| Formula | Symmetry | System | Functional | Remark | Result | observed |
|---|---|---|---|---|---|---|
| AgSr2Zn7 | P-4m2, #115 | neutral vacancy on the Zn sublattice (VZn), Zn-rich | r2SCAN+rVV10 | - | formation energy 0.5 eV | - |
| BaPt5Si2 | Immm, #71 | - | r2SCAN meta-GGA | - | shear modulus 59 GPa; Young's modulus 155 GPa | - |
| Cd3O2S | Cmc21 | (110) surface | r2SCAN meta-GGA | - | surface energy 0.7 J/m² | - |
| O6SnTi2 | Pnnm, #58 | - | HSE06 hybrid DFT | - | calculated least direct gap 3.48 eV; calculated band gap with spin-orbit coupling 3.48 eV | - |
| CoSc2Zr | Pnma, #62 | (210)-oriented surface, no spin | DFT (PBEsol) | - | surface energy 1.6 J/m² | - |
| O8P2W | C2/m, #12 | - | r2SCAN+rVV10 | - | volume 12 Å³ per atom | - |
| MoO6V3 | C2, #5 | - | HSE06 hybrid DFT | - | calculated least direct gap 2.02 eV; density 5.51 g/cm³; energy above competing phases 21 meV/atom | - |
| AuC8V15 | Cm, #8 | - | r2SCAN meta-GGA | - | shear modulus 124 GPa; Young's modulus 313 GPa | - |
| Ba7Cu24SnO32 | Fmm2 | - | r2SCAN+U | - | formation energy -1.3 eV per atom | - |
| Ga4Sb2SnTe | I-42m, #121 | Zn interstitial (Zn_{i}) | r2SCAN+rVV10 | with one Ga atom pushed out of its site, with the framework broken | binding energy of one added Zn atom -1.33 eV | - |
| CoHf2N2 | I4/mmm | (110) surface | r2SCAN meta-GGA | - | surface energy 2.0 J/m² | - |
| Dy2RhAl4Si2 | I4/mmm | - | r2SCAN meta-GGA | - | shear modulus 68 GPa; Young's modulus 167 GPa | - |
| RbTl3(IO3)6 | P-1 | - | r2SCAN meta-GGA | - | formation energy -0.6 eV per atom | - |
| W2Mo | Fmmm | (110) surface | r2SCAN meta-GGA | - | work function 4.3 eV | - |
| CaInSb | Cmcm, #63 | - | r2SCAN+rVV10 | - | elongation of the equilibrium shape 1.05; flatness of the equilibrium shape 1.27; share of the equilibrium shape on its main form of face 35 %; mean surface energy of the equilibrium shape 0.67 J/m²; formation energy of a 5 nm particle -0.620 eV per atom; sphericity of the equilibrium shape 0.90 | - |
| Hf3Tc2Pd | P4/mmm | - | DFT (PBEsol) | - | surface energy of the lowest termination of the easiest face 1.80 J/m²; work function of the lowest termination of the easiest face 3.42 eV | - |
| Zr3SiO8 | I-42m | - | r2SCAN+rVV10 | - | density 5.57 g/cm³; energy above competing phases 38 meV/atom; cohesive energy 7.40 eV/atom | - |
| Sr2CdTeO6 | P21/c | - | HSE06 hybrid DFT | - | calculated band gap 3.5 eV | band gap 3.8 eV (powder, diffuse reflectance) |
| GeNaO5Sb | C2/c, #15 | - | r2SCAN meta-GGA | - | net magnetic moment 0.0 μB per atom | - |
| N2S3O5 | P21/c | - | r2SCAN+rVV10 | - | bulk modulus 15 GPa | - |
| InLa3Te6 | Cmc2_1, #36 | (221)-oriented surface | r2SCAN meta-GGA | - | surface energy 0.4 J/m² | - |
| Hf7O16Tc | Fm-3m, #225 | - | r2SCAN0 | - | volume 10 Å³ per atom | - |
| scheelite calcium tungstate | - | - | r2SCAN+rVV10 | - | elongation of the equilibrium shape 1; flatness of the equilibrium shape 1.15; share of the equilibrium shape on its main form of face 35 %; mean surface energy of the equilibrium shape 0.85 J/m²; formation energy of a 5 nm particle -2.827 eV per atom; sphericity of the equilibrium shape 0.95 | - |
| Mg3Nb6O11 | P-3m1 | neutral Nb vacancy, Nb-rich | r2SCAN meta-GGA | - | formation energy 3.7 eV | - |